First-principles data

SrCoO2 (space group P4/mmm) by PBE → density ρ 5.564 g/cm3, average nearest-neighbor distance 2.104 Å, lattice parameter a 3.856 Å, unit-cell parameter c 3.585 Å, average distance from Sr to its 8 nearest neighbors 2.632 Å
V₃Mn₃Pb₂ (space group #187) by PBEsol → density ρ 10.24 g/cm3, average nearest-neighbor distance 2.520 Å, lattice parameter a 5.680 Å, unit-cell parameter c 4.250 Å, average distance from Pb to its 12 nearest neighbors 2.846 Å
ordered Mo₀.₅W₀.₅SSe₀.₇₅Te₀.₂₅ (space group #6), superlattice with a 2 + 2 repeat by r²SCAN+D3(BJ) → density ρ 7.368 g/cm3, average nearest-neighbor distance 2.461 Å, lattice parameter a 5.632 Å, lattice constant b 3.260 Å, unit-cell parameter c 25.83 Å, β angle of the conventional unit cell 90.39 °
Ba₂TaSnO₆ (space group #166), superlattice with a 2 + 2 repeat by PBEsol → density ρ 7.479 g/cm3, average nearest-neighbor distance 2.197 Å, lattice parameter a 5.914 Å, unit-cell parameter c 29.48 Å, average distance from Sn to its 6 nearest neighbors 2.201 Å, average distance from Ta to its 6 nearest neighbors 2.008 Å
ThNCl (space group #129) by r2SCAN → density ρ 7.977 g/cm3, average nearest-neighbor distance 2.636 Å, lattice parameter a 4.089 Å, unit-cell parameter c 7.010 Å, average distance from Cl to its 18 nearest neighbors 3.511 Å; vs experiment: a = 4.095, c = 6.901 Å (X-ray diffraction)
In3GaTeSeS2 (space group P3m1), 2 + 2 superlattice by r²SCAN+D3(BJ) → density ρ 5.040 g/cm3, average nearest-neighbor distance 2.590 Å, lattice parameter a 3.956 Å, unit-cell parameter c 33.30 Å, average distance from Se to its 3 nearest neighbors 2.573 Å, average distance from Te to its 3 nearest neighbors 2.700 Å
Mo₄NiPtAg₂ (space group #25), superlattice with a 1 + 1 repeat by PBE → density ρ 11.53 g/cm3, average nearest-neighbor distance 2.705 Å, lattice parameter a 2.721 Å, lattice constant b 4.508 Å, unit-cell parameter c 10.02 Å, average distance from Pt to its 12 nearest neighbors 2.818 Å
ordered Cd₀.₅Zn₀.₅S (space group #115) by PBE → density ρ 4.378 g/cm3, average nearest-neighbor distance 2.421 Å, lattice parameter a 3.997 Å, unit-cell parameter c 5.744 Å, average distance from S to its 4 nearest neighbors 2.464 Å
LiBiTiSnO6 (space group R3), 1 + 1 superlattice by r2SCAN → density ρ 6.645 g/cm3, average nearest-neighbor distance 2.012 Å, lattice parameter a 5.465 Å, unit-cell parameter c 13.87 Å, average distance from Ti to its 3 nearest neighbors 1.905 Å, average distance from Sn to its 3 nearest neighbors 2.016 Å
A15 Mo₃Si by LDA → density ρ 9.245 g/cm3, average nearest-neighbor distance 2.492 Å, lattice parameter a 4.842 Å, average distance from Si to its 12 nearest neighbors 2.707 Å; vs experiment: density = 8.97 g/cm³ (A15, X-ray), a = 4.89 Å
GdYO₃ (space group #156) by PBEsol → density ρ 7.203 g/cm3, average nearest-neighbor distance 2.278 Å, lattice parameter a 3.671 Å, unit-cell parameter c 5.809 Å, average distance from Y to its 7 nearest neighbors 2.366 Å
CoNiPd (space group P3m1) by PBE → density ρ 9.843 g/cm3, average nearest-neighbor distance 2.508 Å, lattice parameter a 2.633 Å, unit-cell parameter c 6.297 Å, average distance from Pd to its 12 nearest neighbors 2.649 Å
ordered Ta₀.₅Nb₀.₅Se₀.₅S₀.₅Te (space group #156), superlattice with a 2 + 2 repeat by r²SCAN+D3(BJ) → density ρ 7.379 g/cm3, average nearest-neighbor distance 2.620 Å, lattice parameter a 3.533 Å, unit-cell parameter c 26.65 Å, average distance from S to its 3 nearest neighbors 2.475 Å, average distance from Se to its 3 nearest neighbors 2.585 Å
ordered Ta₀.₅Nb₀.₅SSe (space group #156), superlattice with a 4 + 4 repeat by PBE+D3(BJ) → density ρ 7.045 g/cm3, average nearest-neighbor distance 2.529 Å, lattice parameter a 3.357 Å, unit-cell parameter c 47.92 Å, average distance from Nb to its 6 nearest neighbors 2.529 Å, average distance from Ta to its 6 nearest neighbors 2.531 Å
Si6GeCSn4 (space group Pc), 2 + 2 superlattice by PBEsol → density ρ 4.614 g/cm3, average nearest-neighbor distance 2.260 Å, lattice parameter a 5.748 Å, lattice constant b 7.310 Å, unit-cell parameter c 13.60 Å, β angle of the conventional unit cell 113.5 °
Co₂NiIrAl₄ (space group #123), superlattice with a 2 + 2 repeat by PBEsol → density ρ 8.245 g/cm3, average nearest-neighbor distance 2.486 Å, lattice parameter a 4.076 Å, unit-cell parameter c 11.56 Å, average distance from Ni to its 8 nearest neighbors 2.470 Å, average distance from Ir to its 8 nearest neighbors 2.527 Å
ordered In₀.₇₅Ga₀.₂₅As (space group #160) by PBEsol → density ρ 5.519 g/cm3, average nearest-neighbor distance 2.565 Å, lattice parameter a 4.232 Å, unit-cell parameter c 41.55 Å, average distance from As to its 4 nearest neighbors 2.594 Å
TaNbCN (space group #25), superlattice with a 1 + 1 repeat by PBE → density ρ 11.07 g/cm3, average nearest-neighbor distance 2.248 Å, lattice parameter a 2.873 Å, lattice constant b 3.013 Å, unit-cell parameter c 5.193 Å, average distance from Nb to its 6 nearest neighbors 2.255 Å
Zr2MoWN4 (space group P-6m2), 1 + 1 superlattice by PBE → density ρ 8.325 g/cm3, average nearest-neighbor distance 2.116 Å, lattice parameter a 3.665 Å, unit-cell parameter c 8.888 Å, average distance from W to its 5 nearest neighbors 2.151 Å, average distance from Mo to its 5 nearest neighbors 2.165 Å
Al3P2As (space group Cm) by PBEsol → density ρ 2.837 g/cm3, average nearest-neighbor distance 2.382 Å, lattice parameter a 20.31 Å, lattice constant b 3.912 Å, unit-cell parameter c 6.419 Å, β angle of the conventional unit cell 90.00 °
W₂TiRuIr₄ (space group #25), superlattice with a 2 + 2 repeat by PBEsol → density ρ 18.46 g/cm3, average nearest-neighbor distance 2.682 Å, lattice parameter a 2.753 Å, lattice constant b 17.63 Å, unit-cell parameter c 4.765 Å, average distance from Ru to its 12 nearest neighbors 2.717 Å
SnPbSeS (space group #123) by r2SCAN → density ρ 6.711 g/cm3, average nearest-neighbor distance 2.997 Å, lattice parameter a 4.239 Å, unit-cell parameter c 6.017 Å, average distance from S to its 6 nearest neighbors 3.001 Å
AlGaN2 (space group P3m1), 2 + 2 superlattice by PBEsol → density ρ 4.744 g/cm3, average nearest-neighbor distance 1.911 Å, lattice parameter a 3.147 Å, unit-cell parameter c 10.18 Å, average distance from Ga to its 4 nearest neighbors 1.938 Å, average distance from Al to its 4 nearest neighbors 1.905 Å
HfZrTaNbS8 (space group Pm), 2 + 2 superlattice by PBE+D3(BJ) → density ρ 5.592 g/cm3, average nearest-neighbor distance 2.484 Å, lattice parameter a 6.010 Å, lattice constant b 3.447 Å, unit-cell parameter c 22.93 Å, β angle of the conventional unit cell 90.16 °
Na2GeO3 (space group Cmc21) by LDA → density ρ 3.494 g/cm3, average nearest-neighbor distance 1.908 Å, lattice parameter a 10.74 Å, lattice constant b 6.154 Å, unit-cell parameter c 4.793 Å, average distance from Ge to its 4 nearest neighbors 1.765 Å; vs experiment: density = 3.31 g/cm³ (295 K), a = 10.845, b = 6.224, c = 4.918 Å (diffraction, on the paper's own axes)
MoWGe2Si2 (space group Aem2), 2 + 2 superlattice by PBEsol → density ρ 9.443 g/cm3, average nearest-neighbor distance 2.620 Å, lattice parameter a 9.195 Å, lattice constant b 4.598 Å, unit-cell parameter c 8.007 Å, average distance from Mo to its 10 nearest neighbors 2.654 Å
ordered GeS₁.₅Se₀.₅ (space group #156) by PBE+D3(BJ) → density ρ 4.425 g/cm3, average nearest-neighbor distance 2.446 Å, lattice parameter a 3.456 Å, unit-cell parameter c 11.62 Å, average distance from Ge to its 6 nearest neighbors 2.455 Å
In₄AlGaAs₄Sb₂ (space group #156), superlattice with a 1 + 1 repeat by PBEsol → density ρ 5.357 g/cm3, average nearest-neighbor distance 2.577 Å, lattice parameter a 4.319 Å, unit-cell parameter c 21.10 Å, average distance from Al to its 4 nearest neighbors 2.601 Å, average distance from Ga to its 4 nearest neighbors 2.599 Å
Cu2CoSn (space group Cmcm) by PBE → density ρ 9.165 g/cm3, average nearest-neighbor distance 2.568 Å, lattice parameter a 5.328 Å, lattice constant b 9.586 Å, unit-cell parameter c 4.324 Å, average distance from Co to its 12 nearest neighbors 2.686 Å
ordered TiTa₀.₅Nb₀.₅CuRu (space group #25), superlattice with a 2 + 2 repeat by r2SCAN → density ρ 9.725 g/cm3, average nearest-neighbor distance 2.646 Å, lattice parameter a 4.385 Å, lattice constant b 6.227 Å, unit-cell parameter c 8.739 Å, average distance from Ru to its 8 nearest neighbors 2.696 Å
HfSnGeSiO₈ (space group #65), superlattice with a 2 + 2 repeat by r2SCAN → density ρ 7.005 g/cm3, average nearest-neighbor distance 1.863 Å, lattice parameter a 6.377 Å, lattice constant b 6.515 Å, unit-cell parameter c 12.00 Å, average distance from Sn to its 6 nearest neighbors 2.048 Å
Na₆BiP (space group #187), superlattice with a 3 + 3 repeat by PBEsol → density ρ 2.926 g/cm3, average nearest-neighbor distance 2.979 Å, lattice parameter a 5.187 Å, unit-cell parameter c 27.61 Å, average distance from Bi to its 11 nearest neighbors 3.264 Å, average distance from P to its 11 nearest neighbors 3.161 Å